Calculated properties

- Cs3Ni2AsO2(AsO4)2 (P1, #1): r²SCAN+U volume 18 Å³/atom
- tetragonal LiYO2: DFT (r2SCAN) volume 13 Å³/atom [observed: LiYO2 (P21/c): volume 12.87 Å³/atom (diffraction)]
- AgBi2CuSe4 (Imma): DFT (r2SCAN) volume 24 Å³/atom
- SbIBr2Cl6 (C2, #5): r²SCAN+D4 volume 36 Å³/atom
- La3Sn2Si (Cmcm, #63): DFT (r2SCAN) volume 30 Å³/atom
- Ca2Sc2S5 (C2/m): DFT (PBE) volume 23 Å³/atom
- BaGaSiH (P3m1): DFT (r2SCAN) volume 21 Å³/atom [observed: volume 21.11 Å³/atom (diffraction)]
- LiTlTe2 (I-42d): DFT (PBE) volume 35 Å³/atom
- potassium metaphosphate (KPO3) (Cmc21, #36): r²SCAN+rVV10 volume 16 Å³/atom [observed: KPO3 (Pnma): volume 17.11 Å³/atom (diffraction)]
- LiLaTe2 (Fm-3m, #225): DFT (PBE) volume 29 Å³/atom
- MnCoSn (P63/mmc, #194): DFT (r2SCAN) volume 15 Å³/atom
- RhSb (P63/mmc): DFT (r2SCAN) volume 19 Å³/atom [observed: RhSb (Pnma): volume 18.26 Å³/atom (diffraction)]
- NaOH·4H2O (Amm2): r²SCAN+rVV10 volume 8 Å³/atom
- Ca4Bi2Sb (I4/mcm, #140): DFT (PBE) volume 33 Å³/atom
- Li2ZnTiO4 (I-42m): hybrid DFT (HSE06) volume 11 Å³/atom
- Rb2NaYbF6 (Fm-3m, #225): hybrid DFT (HSE06) volume 18 Å³/atom
- LaMgCo4 (F-43m): DFT (r2SCAN) volume 15 Å³/atom
- GdRh2Zn (Fm-3m, #225): DFT (r2SCAN) volume 17 Å³/atom
- SmMg5Tl3 (Amm2, #38): DFT (r2SCAN) volume 24 Å³/atom
- K6Mg5(CO3)8 (R-3, #148): r²SCAN+rVV10 volume 11 Å³/atom
- CsRbO (P4/nmm, #129): r²SCAN+rVV10 volume 26 Å³/atom
- KBiP2S6 (P21): DFT (PBE) volume 26 Å³/atom [observed: volume 24.25 Å³/atom (293 K, diffraction)]
- Cs2TaS3 (C2/m, #12): r²SCAN+rVV10 volume 31 Å³/atom
- BaMgThO4 (Cmc21, #36): DFT (r2SCAN) volume 16 Å³/atom
- weberite-type Y3TaO7 (C2221, #20): r²SCANh volume 13 Å³/atom [observed: volume 13.17 Å³/atom (diffraction)]
- Co2S2BrCl (Pmm2, #25): r²SCAN+rVV10 volume 19 Å³/atom
- silver iodide (AgI) (P63mc, #186): r²SCAN+rVV10 volume 32 Å³/atom [observed: AgI (P6mm): volume 34.45 Å³/atom (diffraction)]
- MnFe3As4 (P21/m, #11): DFT (r2SCAN) volume 15 Å³/atom
- lithium magnesium nitride (LiMgN) (F-43m, #216): hybrid DFT (HSE06) volume 10 Å³/atom
- Bi3SeS2I3 (P31m): r²SCAN+D4 volume 34 Å³/atom
- Li5PO (P21/m, #11): r²SCAN+rVV10 volume 12 Å³/atom
- LiBaIn2Cl5 (P-42m, #111): r²SCANh volume 33 Å³/atom